| Crystal | Symmetry | Case | Theory | Remark | Result | experiment |
|---|---|---|---|---|---|---|
| Y5NiS4 | I4/m, #87 | - | MACE-MPA-0 (machine-learned potential) | - | volume per atom 22 A^3/atom | - |
| silver gallium diselenide | P3m1, #156 | - | RPA@r2SCAN | - | ΔHf -0.4 eV atom⁻¹ | AgGaSe2 (I-42d): formation enthalpy = -239.4 kJ/mol, or -0.6203 eV/atom (298 K, EMF) |
| PdGeS3 | C2/m, #12 | - | ωB97X | - | calculated energy gap 7.1 eV | - |
| HfZr7 | Immm | - | MACE-MPA-0 (machine-learned potential) | without LO-TO splitting | highest phonon wavenumber at q = 0 (without LO–TO splitting) 135 cm⁻¹ | - |
| CmO2 | Fm-3m, #225 | biaxial ε∥ = -1.5%, (111) plane | HSE06 | - | net magnetic moment μ 2.0 Bohr magnetons per atom | - |
| PtPd2Au | P4/mmm | +3% biaxial strain in the (001) plane | r2SCAN | - | relative change in the (001) interplanar spacing -4.636 % | - |
| RuCoSi4 | R-3m, #166 | - | PBEsol | - | volume per atom 14 A^3/atom | - |
| CaRuFeGe2 | I-4m2, #119 | - | PBEsol | - | volume per atom 17 A^3/atom | - |
| scandium(III) fluoride | P6_3/mmc, #194 | at the lattice parameters of YF3 | PBEsol | - | calculated Eg^dir 4.292 eV | - |
| Sr3AsClBr2 | P4/mmm | -0.5% biaxial strain in the (001) plane | PBEsol | - | CBM effective mass 0.37 m0 | - |
| COTe | R3m, #160 | uniaxial strain ε = +1% along [11-20] | vdW-DF-cx | doubtful | hole conductivity effective mass (directional harmonic mean) 1.575 m0 | - |
| SrNiPdSi | P-6m2, #187 | - | PBEsol | - | volume per atom 19 A^3/atom | - |
| MnRh2SO8 | P2/m, #10 | - | r2SCAN | - | calculated energy gap 0.0 eV | - |
| C3H6N10O3 | P1, #1 | pressure: 8 GPa | mBEEF | - | hole conductivity effective mass (directional harmonic mean) 1.894 m0 | - |
| C10H8FNO2S | P-1 | - | r2SCAN | doubtful: it includes the strain energy of another functional's geometry | ΔHf -0.2 eV atom⁻¹ | - |
| CaAg2Si2 | I4/mmm, #139 | biaxial ε∥ = -1.2%, (100) plane | vdW-DF-C09 | - | volume per atom 19 A^3/atom | - |
| SrMnIrAs2 | F222, #22 | - | MACE-MPA-0 (machine-learned potential) | - | bulk modulus K 71 GPa | - |
| carbon dioxide-III | - | biaxial ε∥ = +0.75%, (010) plane | rVV10 | without LO-TO splitting | highest phonon wavenumber at q = 0 (without LO–TO splitting) 2294 cm⁻¹ | CO2 (alpha-CO2 (cubic), Pa-3): highest zone-centre phonon = 2344 cm⁻¹ (film, 65 K, infrared transmission spectroscopy) |
| ordered Mg6ZnIn1.5Ga0.5 | P-6, #174 | - | r2SCAN | - | volume per atom 21 A^3/atom | - |
| C32H34N2O2S2 | P-1, #2 | pressure: 4.5 GPa | PBEsol+D3(BJ) | doubtful | CBM effective mass 1.23 m0 | - |
| Ga2SeTe2 | R3m | - | LDA | - | calculated energy gap 0.0 eV | Ga2SeTe2 (defect zincblende, vacancies without long-range order, F-43m): band gap = 1.27 eV (optical transmission and reflectance) |
| V2Pd | Fmmm, #69 | - | PBEsol | - | DOS within ~0.4 eV of EF 1.029 states/eV per atom | - |
| TaMnIrNi | Pmmm, #47 | at the lattice parameters of VMnIrNi | PBEsol | - | net magnetic moment μ 0.3 Bohr magnetons per atom | - |
| AgNiI4 | C2, #5 | - | MACE-MPA-0 (machine-learned potential) | - | ΔHf -0.3 eV atom⁻¹ | - |